## TiCuSiP (No. 129)
MACE-MPA-0 (machine-learned potential) results
remark: without LO-TO splitting
highest zone-center phonon: 336 cm⁻¹

## Li₃MgCr₂Pd₁₈ (No. 107)
GGA-PBEsol results
remark: not the ground state
density of states within about 0.4 eV of the Fermi level: 1.033 states/eV per atom
spin polarisation near the Fermi level: 20.82 %
largest spin moment on one atom: 2.790 μB

## SrCu₂Ga₂ (No. 129)
GGA-PBEsol results
density of states within about 0.2 eV of the Fermi level: 0.486 states/eV per atom

## CoNiCu (No. 156)
r2SCAN-L results
density of states within about 0.2 eV of the Fermi level: 1.017 states/eV per atom
mean Fermi velocity: 3.163 10⁵ m/s
spin polarisation near the Fermi level: -68.99 %
largest spin moment on one atom: 1.693 μB

## TlSe-type InGaTe2 (I4/mcm), -3% biaxial strain in the (100) plane, other dimensions held
r²SCAN results
mean distance to the nearest neighbour: 2.800 Å
shortest distance from Te to its first shell of neighbours: 2.636 Å
longest distance from Te to its first shell of neighbours: 2.636 Å

## SrLa₂TiO₆ (No. 148)
r²SCAN results
elastic Debye temperature: 393.3 K

## Na₃PuO₄ (No. 69), +1.2% biaxial strain parallel to (001)
GGA-PBEsol results
magnetic moment: 0.38 μB per atom

## In2HfC (P63/mmc)
GGA-PBEsol results
density of states within about 0.2 eV of the Fermi level: 0.814 states/eV per atom
shear modulus (Hill average): 36.13 GPa
Young's modulus (Hill average): 97.15 GPa
elastic constant C11: 147.8 GPa
elastic constant C12: 81.19 GPa
elastic constant C13: 73.78 GPa

## CuAu-ordered CuInS₂ (No. 115), +1% axial strain in the [110] direction
WC results
energy relative to the unstrained cell: 0.225 meV/atom
uniaxial stress, positive in tension: 0.421 GPa

## BaSe (No. 194)
GGA-PBEsol results
calculated smallest direct gap: 1.877 eV
measured: BaSe (NaCl structure, Fm-3m): smallest direct gap 3.66 eV (2 K, at X)

## ZrTi₂N (No. 65)
PET-OMAD-S (machine-learned potential) results
volume: 14.6 Å³ per atom

## AgAl₂S₄ (No. 111), +0.5% biaxial strain parallel to (001)
PET-OMat-S (machine-learned potential) results
volume: 22.6 Å³ per atom

## NpOI (No. 129)
r2SCAN+D3(BJ) results
volume: 24.7 Å³ per atom
measured: volume 25.14 Å³/atom (diffraction)

## TaTe₂ (No. 166)
optB88-vdW results
density of states within about 0.2 eV of the Fermi level: 0.667 states/eV per atom
shear modulus (Hill average): 18.84 GPa
Young's modulus (Hill average): 47.27 GPa
elastic constant C11: 92.30 GPa
elastic constant C12: 20.70 GPa
elastic constant C13: 13.10 GPa

## Ca₂CdO₃ (No. 71)
M08-SO results
calculated smallest direct gap: 6.559 eV

## InScBrI₃ (No. 1)
optB88-vdW results
remark: doubtful: it includes the strain energy of another functional's geometry
formation energy: -1.58 eV per atom

## TiAu8 (I4/mmm)
EAM (force field) results
volume: 17.2 Å³ per atom

## PbBiAsSe₅ (No. 2)
GGA-PBEsol results
elastic Debye temperature: 160.4 K

## KMgBiI₆ (No. 149), biaxially strained by +1.5% in the (0001) plane, cell otherwise fixed
PET-OMAD-S (machine-learned potential) results
energy relative to the unstrained cell: 2.011 meV/atom
mean in-plane stress, positive in tension: 0.488 GPa

## Ir₄Au₅Ni (No. 123), constrained to the Ir₄Rh₅Ni lattice
r²SCAN results
mean distance to the nearest neighbour: 2.649 Å
mean distance from the Au site to its 12 nearest neighbours: 2.685 Å

## Sc4BP2 (I4/mmm)
r²SCAN results
density of states within about 0.2 eV of the Fermi level: 0.573 states/eV per atom

## Ca₂BiInS₅ (No. 36), under 2 GPa
CHGNet 0.3.0 (machine-learned potential) results
volume: 22.8 Å³ per atom

## Zr₂TiSe₃Te₃ (No. 156), under 4.5 GPa
rev-vdW-DF2 results
calculated band gap: 0.00 eV

## Hf₂ZrCo (No. 36), under uniaxial strain of -2.4% in the [100] direction, other dimensions fixed
r²SCAN results
mean distance to the nearest neighbour: 2.553 Å
shortest distance from Zr to its first shell of neighbours: 2.548 Å
longest distance from Zr to its first shell of neighbours: 2.548 Å